Computed values

compound  symmetry  case  observed  functional  volume [Å³ per atom]
Ru2Co  P-62m  -  -  PET-OMat-S (machine-learned potential)  13
ordered Ge0.25Si0.75O2  C2  -1.2% uniaxial strain along [010]  -  rigid-ion Morse (force field)  14
La2NiO4  Fmmm  -2.4% biaxial strain in the (110) plane  unstrained La2NiO4 (Cmce): volume = 13.47 Å³/atom (diffraction)  GGA-PBEsol  13
ordered Sn0.5Ge0.5S1.75Se0.25  P3m1  -  -  PBE+D3(BJ)  21
IrPtGeSi  P21/m  -3% uniaxial strain along [010]  -  MACE-MPA-0 (machine-learned potential)  15
ordered BaZr0.5Hf0.5O3  Fm-3m  -  -  GGA-PBEsol  14
NaInB2C2  P-3m1  at 1.5 GPa  -  GGA-PBEsol  11
rock-salt niobium carbide  -  -  volume = 11.16 Å³/atom (diffraction)  r²SCAN  11
In2PN  P4/mmm  -  -  GGA-PBE  17
ordered ZnS0.5Te0.5  R3m  -  -  PBE+D3  24
Ga2AlSb3  P3m1  -  -  GGA-PBEsol  29
Cd2HgS3  P3m1  -  -  r²SCAN  26